Simulation summary

| Crystal | Space group | System | Functional | Result | measured |
|---|---|---|---|---|---|
| chalcopyrite CuGaTe2 | I-42d, No. 122 | - | r2SCAN+rVV10 with independent particles and HSE06's gap, where absorption reaches 1 per μm | threshold energy hν for an absorption coefficient of 1 per micron 1.46 eV | - |
| wurtzite-stannite Cu2MgSiSe4 | - | - | ensemble Monte Carlo (on r2SCAN's valleys corrected by HSE06) | percentage fall in electron velocity from its maximum on doubling the field 28 %; peak electron drift velocity 1.45 10⁷ cm/s; field E at which electron vd reaches 90% of v_max 22 kV/cm; μe along the field (Monte Carlo) 810 cm²/Vs; electric field at peak electron drift velocity 30 kV/cm; electron ⟨E⟩ at 100 kV/cm 0.438 eV | - |
| tetragonal Tm4ZrN5 | I4/m, No. 87 | - | r²SCAN | V/N 13.2 Å³/atom | - |
| cubic Sr4GeAs4 | P-43n, No. 218 | - | Boltzmann equation in r2SCAN+rVV10 | Wigner coherence term as a fraction of the total lattice thermal conductivity at 300 K (r2SCAN, Boltzmann transport) 22.13 %; κL anisotropy (max/min) at 300 K from the r²SCAN phonon BTE 1.00; lowest directional κL at 300 K (r2SCAN, phonon BTE) 1.89 W m⁻¹ K⁻¹; mean fractional phonon linewidth at T = 300 K from r²SCAN Boltzmann transport calculations 1.52 %; direction-averaged lattice thermal conductivity κL at 300 K from dispersion-corrected r2SCAN 1.89 W m⁻¹ K⁻¹ | - |
| rhombohedral In2S3 | R-3c, No. 167 | - | r2SCAN+rVV10 | bulk elastic modulus 86 GPa | In2S3 (I41/amd): bulk modulus 63 GPa (powder, high-pressure X-ray diffraction) |
| Cs2TlMoF6 | Fm-3m | anion: F | r2SCAN+U | hydrolysis energy (forming HF) 0.48 eV per H₂O | - |
| perovskite SrFeO3 | - | - | r²SCAN | net magnetic moment μ 0.79 μB per atom | saturation moment per atom 0.7 μB (in a saturating field, 4 K, pulsed-field magnetization along [111]) |
| monoclinic Ca2Ni3O8 | C2/m, No. 12 | - | AMSET without the carriers' screening of phonons (r2SCAN's bands fitted to HSE06's, with spin-orbit coupling) | relative contribution of polar optical phonons to electron scattering in the pure crystal at 600 K 94 %; AMSET n-type PF_best/PF_worst at 600 K and the optimal doping for the best axis 10.4; AMSET-calculated best-axis power factor (PF) at 600 K, maximized over electron concentration 15.6 μW/(cm K²); electrical conductivity at an electron concentration of 10¹⁹ cm⁻³ and 600 K (AMSET) 5 S/cm; electron drift mobility μ computed using AMSET at a carrier density of 10¹⁹ cm⁻³ and 600 K 3 cm²/Vs | - |
| (1 1 1) antifluorite K2Te surface | - | - | r2SCAN+rVV10 | ionization potential (IP) 3.69 eV | - |
| La2GeH2 | I4/mmm | - | HSE06 | theoretical energy gap 0.00 eV | - |
| cubic MnPd7 | Fm-3m, No. 225 | - | r²SCAN | net magnetic moment μ 0.80 μB per atom | - |
| tetragonal Ag2MgSiTe4 | I-4, No. 82 | - | r2SCANh | V/N 31.2 Å³/atom | - |
| Sr6Nb2O11 | P1 | - | HSE06 | net magnetic moment μ 0.00 μB per atom | - |
| Rh2Pd3 | R-3m | - | PBEsol | bulk elastic modulus 236 GPa | - |
| trigonal MgBe2P2 | P-3m1, No. 164 | - | HSE06 | ΔHf -0.57 eV per atom | - |
| monoclinic HgZn2Se3 | Cc, No. 9 | - | r2SCAN+rVV10 | density 6.44 g cm⁻³; energy relative to competing phases 15 meV/atom; cohesion energy 2.64 eV per atom | - |